Crystal & Symmetry & expt. & Method & Result \\
\hline
BaB2SnO6 & R-3, No. 148 & - & DFT (r2SCAN) & ρ 4.803 g/cc; mean nearest-neighbor separation 1.578 Å; lattice parameter a 5.040 Å; lattice parameter c 17.62 Å; average distance from the Sn site to its 6 nearest neighbors 2.051 Å \\
CsNaCdSnS4 & I-4 & - & hybrid DFT (HSE06) & ρ 3.651 g/cc; mean nearest-neighbor separation 2.607 Å; lattice parameter a 7.132 Å; lattice parameter c 9.213 Å; average distance from the Cs site to its 4 nearest neighbors 3.387 Å \\
TiGeO4 & Cmmm, No. 65 & - & DFT (r2SCAN) & ρ 5.144 g/cc; mean nearest-neighbor separation 1.909 Å; lattice parameter a 6.388 Å; unit-cell edge length b 6.425 Å; lattice parameter c 2.902 Å; minimum distance from Ti to any other atom 1.934 Å \\
Ag2GaInS4 & I-4, No. 82 & - & DFT (r2SCAN) & ρ 4.768 g/cc; mean nearest-neighbor separation 2.379 Å; lattice parameter a 5.817 Å; lattice parameter c 10.88 Å; average distance from the In site to its 4 nearest neighbors 2.478 Å \\
CaWS4 & I41/a, No. 88 & - & DFT (r2SCAN) & ρ 3.993 g/cc; mean nearest-neighbor separation 2.324 Å; lattice parameter a 6.227 Å; lattice parameter c 15.11 Å; mean radius of the first coordination shell around the sulfur site 2.198 Å \\
Ba2AuTlO4 & P4/mmm, No. 123 & - & DFT (r2SCAN) & ρ 7.792 g/cc; mean nearest-neighbor separation 2.269 Å; lattice parameter a 4.242 Å; lattice parameter c 8.765 Å; average distance from the Tl site to its 6 nearest neighbors 2.207 Å \\
C2Si3 & Cm, No. 8 & - & DFT (r2SCAN) & ρ 3.030 g/cc; mean nearest-neighbor separation 1.821 Å; lattice parameter a 10.42 Å; unit-cell edge length b 2.763 Å; lattice parameter c 9.265 Å; lattice angle β of the conventional cell 117.2 degrees \\
AuPd & Pmmn, No. 59 & - & DFT (r2SCAN) & ρ 15.55 g/cc; mean nearest-neighbor separation 2.773 Å; lattice parameter a 2.858 Å; unit-cell edge length b 4.019 Å; lattice parameter c 5.641 Å; average distance from the Pd site to its 11 nearest neighbors 2.829 Å \\
Be4SO3 & Amm2, No. 38 & - & hybrid DFT (HSE06) & ρ 2.731 g/cc; mean nearest-neighbor separation 1.685 Å; lattice parameter a 2.887 Å; unit-cell edge length b 6.672 Å; lattice parameter c 7.329 Å; average distance between O and its 4 nearest neighbours 1.703 Å \\
BaFe2SbAs & I4mm, No. 107 & - & DFT (PBEsol) & ρ 7.194 g/cc; mean nearest-neighbor separation 2.539 Å; lattice parameter a 4.016 Å; lattice parameter c 12.76 Å; average distance from the Fe site to its 8 nearest neighbors 2.608 Å \\
Mn2CuGe & P4/mmm & - & DFT (r2SCAN) & ρ 7.792 g/cc; mean nearest-neighbor separation 2.638 Å; lattice parameter a 3.768 Å; lattice parameter c 3.692 Å; average distance from the Mn site to its 12 nearest neighbors 2.647 Å \\
LuGa2AlO6 & R-3, No. 148 & - & hybrid DFT (HSE06) & ρ 6.752 g/cc; mean nearest-neighbor separation 1.938 Å; lattice parameter a 5.212 Å; lattice parameter c 13.72 Å; average distance from the Lu site to its 6 nearest neighbors 2.210 Å \\
SrClI & P3m1 & SrClI (phase not stated): density = 4.1 g/cm³ (Eu2+-doped) & r²SCAN+rVV10 & ρ 3.716 g/cc; mean nearest-neighbor separation 3.031 Å; lattice parameter a 4.604 Å; lattice parameter c 6.086 Å; average distance from the Sr site to its 6 nearest neighbors 3.097 Å \\
V2PdCuS4 & P-3m1, No. 164 & - & DFT (r2SCAN) & ρ 5.214 g/cc; mean nearest-neighbor separation 2.247 Å; lattice parameter a 3.166 Å; lattice parameter c 14.68 Å; average distance from the Cu site to its 2 nearest neighbors 2.152 Å \\
Zr3PbO8 & P-43m, No. 215 & - & DFT (r2SCAN) & ρ 7.301 g/cc; mean nearest-neighbor separation 2.116 Å; lattice parameter a 5.174 Å; average distance from the Pb site to its 4 nearest neighbors 2.065 Å \\
Sc3Rh3Fe2CoCd3 & Imm2 & - & DFT (PBEsol) & ρ 8.502 g/cc; mean nearest-neighbor separation 2.685 Å; lattice parameter a 4.433 Å; unit-cell edge length b 13.30 Å; lattice parameter c 6.305 Å; average distance between Fe and its 8 nearest neighbours 2.740 Å \\
TiMoN & P4/nmm, No. 129 & - & DFT (r2SCAN) & ρ 7.410 g/cc; mean nearest-neighbor separation 2.074 Å; lattice parameter a 3.053 Å; lattice parameter c 7.589 Å; mean radius of the first coordination shell around the molybdenum site 2.107 Å \\
TiSnSe4 & P2221, No. 17 & - & DFT (r2SCAN) & ρ 4.373 g/cc; mean nearest-neighbor separation 2.450 Å; lattice parameter a 5.906 Å; unit-cell edge length b 10.54 Å; lattice parameter c 5.886 Å; average distance from the Se site to its 2 nearest neighbors 2.475 Å \\
Zr6Ti4AgPd & I4/mmm, No. 139 & - & DFT (r2SCAN) & ρ 6.617 g/cc; mean nearest-neighbor separation 2.993 Å; lattice parameter a 4.417 Å; lattice parameter c 24.52 Å; average distance from the Pd site to its 12 nearest neighbors 3.024 Å \\
AlPSiS & P3m1, No. 156 & - & r²SCAN+D3(BJ) & ρ 2.321 g/cc; mean nearest-neighbor separation 2.280 Å; lattice parameter a 3.544 Å; lattice parameter c 7.769 Å; average distance from the P site to its 3 nearest neighbors 2.274 Å \\
Hf2GaSb3 & P-4m2, No. 115 & a = 3.898, c = 8.627 Å (X-ray powder diffraction) & DFT (r2SCAN) & ρ 9.906 g/cc; mean nearest-neighbor separation 2.899 Å; lattice parameter a 3.912 Å; lattice parameter c 8.677 Å; average distance from the Hf site to its 9 nearest neighbors 2.989 Å \\
BaAu3Ga & I4mm, No. 107 & - & DFT (r2SCAN) & ρ 11.24 g/cc; mean nearest-neighbor separation 2.732 Å; lattice parameter a 4.843 Å; lattice parameter c 10.05 Å; average distance from the Ga site to its 5 nearest neighbors 2.582 Å \\
Ag2ThAu2Se4 & C2/m, No. 12 & - & DFT (r2SCAN) & ρ 9.321 g/cc; mean nearest-neighbor separation 2.731 Å; lattice parameter a 14.46 Å; unit-cell edge length b 4.205 Å; lattice parameter c 7.830 Å; lattice angle β of the conventional cell 119.9 degrees \\
Ag3Rh & P63/mmc & - & DFT (r2SCAN) & ρ 10.82 g/cc; mean nearest-neighbor separation 2.826 Å; lattice parameter a 5.702 Å; lattice parameter c 4.649 Å; average distance from the Ag site to its 12 nearest neighbors 2.851 Å \\
Na2CdCl4 & Cmmm, No. 65 & - & DFT (r2SCAN) & ρ 2.848 g/cc; mean nearest-neighbor separation 2.687 Å; lattice parameter a 7.972 Å; unit-cell edge length b 11.24 Å; lattice parameter c 3.908 Å; average distance from the Cd site to its 6 nearest neighbors 2.651 Å \\
W3NbMo2Ru3Ni3 & P-1, No. 2 & - & DFT (r2SCAN) & ρ 13.02 g/cc; mean nearest-neighbor separation 2.670 Å; lattice parameter a 5.401 Å; unit-cell edge length b 5.405 Å; lattice parameter c 6.626 Å; average distance between Mo and its 12 nearest neighbours 2.696 Å \\
AgLiMgO2 & C2/m & - & hybrid DFT (HSE06) & ρ 5.152 g/cc; mean nearest-neighbor separation 2.057 Å; lattice parameter a 11.20 Å; unit-cell edge length b 3.403 Å; lattice parameter c 8.026 Å; lattice angle β of the conventional cell 133.8 degrees \\
magnesium germanium nitride (MgGeN2) & R-3m, No. 166 & MgGeN2 (Pna21): density = 4.41 g/cm³ (X-ray density, X-ray powder diffraction) & DFT (r2SCAN) & ρ 5.518 g/cc; mean nearest-neighbor separation 2.075 Å; average distance between Ge and its 2 nearest neighbours 2.037 Å \\
TaPt & Pmma, No. 51 & - & DFT (r2SCAN) & ρ 19.23 g/cc; mean nearest-neighbor separation 2.789 Å; lattice parameter a 4.649 Å; unit-cell edge length b 2.789 Å; lattice parameter c 5.009 Å; average distance from the Ta site to its 12 nearest neighbors 2.846 Å \\
CaGe2Si2 & P63/mmc, No. 194 & - & DFT (PBEsol) & ρ 4.038 g/cc; mean nearest-neighbor separation 2.565 Å; lattice parameter a 4.440 Å; lattice parameter c 11.63 Å; average distance from the Ge site to its 4 nearest neighbors 2.537 Å \\
CaMgAsI & R-3m, No. 166 & - & HSE06+D3 & ρ 3.728 g/cc; mean nearest-neighbor separation 2.870 Å; lattice parameter a 4.360 Å; lattice parameter c 43.21 Å; average distance from the As site to its 7 nearest neighbors 2.840 Å \\
B7P4Sb3 & R3m, No. 160 & - & DFT (r2SCAN) & ρ 4.664 g/cc; mean nearest-neighbor separation 2.027 Å; lattice parameter a 3.435 Å; lattice parameter c 59.03 Å; average distance from the B site to its 4 nearest neighbors 2.108 Å \\